Computed values

Crystal & Space group & Method & Result & experiment \\
\hline
KAgFeTe2 & I-4m2 & r2SCAN meta-GGA & max. atomic moment 3.35 Bohr magnetons; magnetization 0.00 T & - \\
F6 Mn1 V1 & R3̄ & r2SCAN+U & max. atomic moment 4.21 Bohr magnetons; magnetization 0.00 T; E(lowest non-FM order) − E(FM) -2.7 meV per magnetic atom & - \\
spinel CdCr₂S₄ & Fd3̄m & GGA-PBE & max. atomic moment 2.72 Bohr magnetons; magnetization 0.51 T; E(lowest non-FM order) − E(FM) 10 meV per magnetic atom & ordered moment 3 μB (normal cubic spinel, single crystal, for Cr, 2 K, SQUID magnetometry), saturation moment per atom 0.793 μB (spinel, single crystal, 4.2 K, vapor transport grown) \\
Rb3CrSe4 & Fmm2 & r2SCAN meta-GGA & max. atomic moment 1.40 Bohr magnetons; magnetization 0.04 T; abs((N_↑ − N_↓)/(N_↑ + N_↓)) at E_F 100 %; E(lowest non-FM order) − E(FM) 7 meV per magnetic atom & - \\
K1 La2 Te2 & P4/nmm & r2SCAN meta-GGA & max. atomic moment 0.03 Bohr magnetons; magnetization 0.02 T; abs((N_↑ − N_↓)/(N_↑ + N_↓)) at E_F 6 %; E(lowest non-FM order) − E(FM) 8 meV per magnetic atom & - \\
Co2 Li1 O4 & Fd3̄m & r2SCAN+rVV10 & max. atomic moment 0.37 Bohr magnetons; magnetization 0.19 T; abs((N_↑ − N_↓)/(N_↑ + N_↓)) at E_F 100 %; E(lowest non-FM order) − E(FM) 15 meV per magnetic atom & - \\
Ba2 Co1 F6 & I4/mmm & r2SCAN+U & max. atomic moment 2.59 Bohr magnetons; magnetization 0.00 T; E(lowest non-FM order) − E(FM) -36 meV per magnetic atom & - \\
F6 Fe1 Ni1 & P4/mmm & r2SCAN+U & max. atomic moment 4.03 Bohr magnetons; magnetization 0.64 T; abs((N_↑ − N_↓)/(N_↑ + N_↓)) at E_F 100 %; E(lowest non-FM order) − E(FM) 20 meV per magnetic atom & - \\
Fe2 Mn1 O4 & Pmn2₁ & r2SCAN+U & max. atomic moment 3.97 Bohr magnetons; magnetization 0.00 T; E(lowest non-FM order) − E(FM) -269 meV per magnetic atom & Fe2 Mn1 O4 (Fd-3m): saturation magnetisation 0.5 T (298 K); Fe2 Mn1 O4 (spinel, Fd-3m): ordered moment 4.6 μB (powder, for Mn, 4.2 K, mean over tetrahedral A site, about 81% Mn, rest Fe, neutron diffraction) \\
F1 O3 V2 & Pc & r2SCAN+U & max. atomic moment 1.45 Bohr magnetons; magnetization 0.61 T; E(lowest non-FM order) − E(FM) 9.5 meV per magnetic atom & - \\
Co1 Fe1 Si1 & P3̄m1 & GGA-PBE & max. atomic moment 2.77 Bohr magnetons; magnetization 1.03 T; abs((N_↑ − N_↓)/(N_↑ + N_↓)) at E_F 9 %; E(lowest non-FM order) − E(FM) 32 meV per magnetic atom & - \\
GdZnBr5 & P4/n & r2SCAN+rVV10 & max. atomic moment 6.97 Bohr magnetons; magnetization 0.00 T; E(lowest non-FM order) − E(FM) -1 meV per magnetic atom & - \\